Computed values

HSE06 gives Zr8Pt2AgAu (space group No. 139) (-2.4% biaxial strain in the (100) plane) a mean atomic volume of 20 Å3/atom.
vdW-DF-cx predicts that Ge2As2Te5 (space group P-3m1) (-2.25% uniaxial strain along [11-20]) has a mean atomic volume of 27 Å3/atom.
mBEEF gives CsRb2KAu2Bi2 (space group No. 6) a mean atomic volume of 42 Å3/atom.
PET-OMat-S (machine-learned potential) gives Na2ScInCl6 (space group No. 146) a mean atomic volume of 28 Å3/atom.
MACE-MPA-0 (machine-learned potential) predicts that Zn5S2Se2Te (space group No. 160) (+1.5% biaxial strain in the (10-10) plane) has a mean atomic volume of 24 Å3/atom.
HISS gives CaLa2Pd3 (space group No. 123) a mean atomic volume of 24 Å3/atom.
HSE06 gives CrB-type VB (space group Cmcm) (-0.8% uniaxial strain along [010]) a mean atomic volume of 9 Å3/atom. Experimentally, unstrained VB (Cmcm) has a volume of 9.16 Å³/atom (295 K, diffraction).
HSEsol+SOC predicts that TiHfCN (space group No. 99) has a mean atomic volume of 11 Å3/atom.
PET-OMAD-S (machine-learned potential) gives Ba3ZnN2O (space group No. 123) a mean atomic volume of 22 Å3/atom.
HSE06 gives Fr2RbBiH6 (space group No. 225) a mean atomic volume of 25 Å3/atom.
SevenNet-0 (machine-learned potential) gives MgLaSn (space group P63/mmc) a mean atomic volume of 29 Å3/atom.
vdW-DF-cx predicts that ScAl2 (space group P63/mmc) has a mean atomic volume of 18 Å3/atom.
GGA-PBEsol predicts that AuAg2 (space group No. 12) (-2.25% biaxial strain in the (001) plane) has a mean atomic volume of 16 Å3/atom.
BEEF-vdW predicts that Y4Si3Ge5 (space group C2) has a mean atomic volume of 21 Å3/atom.
PET-OMAD-S (machine-learned potential) gives TiNbVN3 (space group Cm) a mean atomic volume of 10 Å3/atom.
GGA-PBEsol predicts that Ag4Zn2Al (space group I4/mmm) has a mean atomic volume of 17 Å3/atom.